Task: estimate the r2SCAN+rVV10 result for W2CoB2 (Immm, No. 71).
Answer: mass per unit volume 14.74 g/cm³, E_hull (compound itself excluded from the hull) -17 meV per atom, atomisation energy per atom 7.29 eV per atom and density of states at the Fermi energy 0.47 per eV per atom

Q: What does DFT (r2SCAN) give for CaNbN2 (R-3m, No. 166)?
A: The atomic volume is 12 A^3/atom.

Q: What does r2SCAN+U give for Mn2FeSbO6 (P21/c, No. 14)?
A: The site magnetic moment (max.) is 4.20 μB, the magnetization is 0.00 T and the E(lowest non-FM order) − E(FM) is -39 meV per magnetic atom.
Experiment gives Mn2FeSbO6 (ilmenite-type, Fe/Sb disordered, R-3) a saturation moment per atom of 0.435 μB (ceramic, 10 K, SQUID magnetometry).

Task: estimate the hybrid DFT (HSE06) result for a neutral missing O atom (VO) in Y4Zr3O12 (P-1, No. 2).
Answer: net moment change per monovacancy (ΔM_vac) 0.00 μB